DFT results

Pd6Sb2P [P-62m, hexagonal] by PET-MAD-S 1.6 (machine-learned potential) (remark: without LO-TO splitting) => top optical phonon 272 cm⁻¹
CuAg2Co2 [C2/m, monoclinic], (001) face, 16.6 Å slab by DFT (PBEsol) => surface energy 1.50 J/m²
copper cadmium germanium selenide [Pc, monoclinic], Ag on the Cd site, 1 of 4 replaced by hybrid DFT (HSE06) => calculated widest gap near the Fermi level 0.945 eV, calculated gap between filled and empty levels 0.000 eV [experimental value: undoped Cu2CdGeSe4 (α, stannite type, I-42m): band gap 1.2 eV]
CrK3H6 [Fm-3m, cubic], neutral K vacancy (6-fold site), 40-atom simulation cell by DFT (r2SCAN) => mean outward shift of the defect site's first shell of neighbours 0.009 Å, largest shift of a host atom 0.618 Å
AlTa [I41/amd, tetragonal], (110) face, 11.1 Å slab by DFT (r2SCAN) => mean distance to the nearest neighbour 2.738 Å, distance between the film's outermost nuclei 9.790 Å, shortest distance between two atoms 2.648 Å
orthorhombic stannous sulfide [Pnma, orthorhombic], Ca on the Sn site, 1 of 16 replaced by evGW0@PBEsol => calculated widest gap near the Fermi level 1.271 eV, calculated gap between filled and empty levels 1.271 eV [experimental value: undoped SnS (orthorhombic, Pnma): band gap 1.1 eV (approximate)]
TiMnSb [Pnma], (010) surface, 7.6 Å film by DFT-LDA (remark: doubtful) => work function 4.11 eV
Ti6C3O2 [C2/m] by MACE-MPA-0 (machine-learned potential) => bulk modulus 209 GPa
IrCs3H6 [Fm-3m, cubic] by SevenNet-l3i5+D3(BJ) (machine-learned potential) => lowest optical phonon at the zone centre (negative if imaginary) 46.10 cm⁻¹
Ag5MgSr, (100)-oriented film, ca. 7 Å thick, outermost silver exchanged for copper by BLYP (remark: doubtful) => density of states within about 0.2 eV of the Fermi level 0.435 states/eV per atom
Hf2CoNi6 [C2/m] by r2SCAN+rVV10 => net moment 0.26 μB per atom
Ga2BP3 [P3m1, trigonal] by DD-r2SCANH => calculated widest gap near the Fermi level 1.658 eV, calculated gap between filled and empty levels 1.658 eV
Hf2AlC MAX phase [P63/mmc] by DFT (r2SCAN) => volume 16.5 Å³ per atom
TaZrHfSi6 [P2, monoclinic], Nb on the Ta site, 1 of 4 replaced by DFT (r2SCAN) => lattice constant a 4.881 Å, lattice constant b 6.757 Å, lattice constant c 4.907 Å, mean distance from the doped site to its 10 nearest neighbours 2.760 Å, change in volume per atom 0.145 %
Pd4Pt [I4/m, tetragonal], (110) face, 8.7 Å slab by hybrid DFT (HSE06) => density of states within about 0.2 eV of the Fermi level 0.988 states/eV per atom
BaPtGaSn2 [I4mm] by PET-MAD-S 1.6 (machine-learned potential) => elastic constant C44 37.79 GPa, Poisson's ratio (Hill average) 0.281
Ti5Si3 [P63/mcm], Nb substituting for Ti (15-fold site), 10% Nb by DFT (r2SCAN) => density of states within about 0.4 eV of the Fermi level 0.700 states/eV per atom
Fe4YGe2, (100)-oriented film, ≈7-Å-thick layer by hybrid DFT (HSE06) => net moment 1.58 μB per atom
orthorhombic tungsten diphosphide, Ag on the W site, x_Ag = 12.5% by OFR2 => density of states within about 0.4 eV of the Fermi level 0.276 states/eV per atom
Pd2GdCd [Fm-3m, cubic] by DFT (PBEsol) => volume 18.9 Å³ per atom
SnGe2Si3N8 [Imm2] by evGW0@PBEsol => calculated widest gap near the Fermi level 3.452 eV, calculated gap between filled and empty levels 3.452 eV
AlKRbF5 [Pmmm, orthorhombic], Cl on the F site (2-fold site), 1 of 20 replaced by hybrid DFT (HSE06) => calculated widest gap near the Fermi level 7.197 eV, calculated gap between filled and empty levels 7.197 eV
W3GeSi5 [I4mm, tetragonal], (110) face, 9.1 Å slab by r2SCAN+SOC => work function 4.35 eV
IrTiP [P31m, trigonal], S on the P site (9-fold site), 1 of 9 replaced by PET-OMAD-S (machine-learned potential) => substitution energy 0.84 eV
CsLiSeO4 [F-43m], (110) surface, 14.4 Å film by r2SCAN+rVV10 => surface energy 0.40 J/m²
Rh4TiMg3 [R-3m, rhombohedral], (10-10) face, 3.8 Å slab by hybrid DFT (HSE06) (remark: doubtful) => density of states within about 0.2 eV of the Fermi level 0.368 states/eV per atom
InNi4Ca2Sb3 [C222, orthorhombic], Sr on the Ca site, 1 of 6 replaced by hybrid DFT (HSE06) => density of states within about 0.4 eV of the Fermi level 0.390 states/eV per atom
MoVS4 [Cm] by HSE12 => calculated band gap 0.00 eV
Sn2Se3Te [Pmn21, orthorhombic], two-dimensional structure, 1-layer slab by HSE12s => calculated smallest direct gap 0.625 eV
epsilon-titanium(II) oxide, Cr on the Ti site (3-fold site), 1 of 18 replaced by DFT (r2SCAN) => lattice constant a 4.983 Å, lattice constant c 2.860 Å, mean distance from the doped site to its 3 nearest neighbours 1.978 Å, change in volume per atom -0.070 %
Ba4AgZn [P4/mmm], Pd substituting for Ag, 25% Pd by rMS-RPBEl => density of states within about 0.4 eV of the Fermi level 0.995 states/eV per atom
AgCeAs2 [P4/nmm, tetragonal] by DFT (PBEsol) => density of states within about 0.2 eV of the Fermi level 1.865 states/eV per atom, spin polarisation near the Fermi level 57.26 %, largest spin moment on one atom 0.288 μB [experimental value: AgCeAs2 (orthorhombic HfCuSi2 derivative, Pbcm): ordered moment 1 μB (powder, for Ce, neutron diffraction)]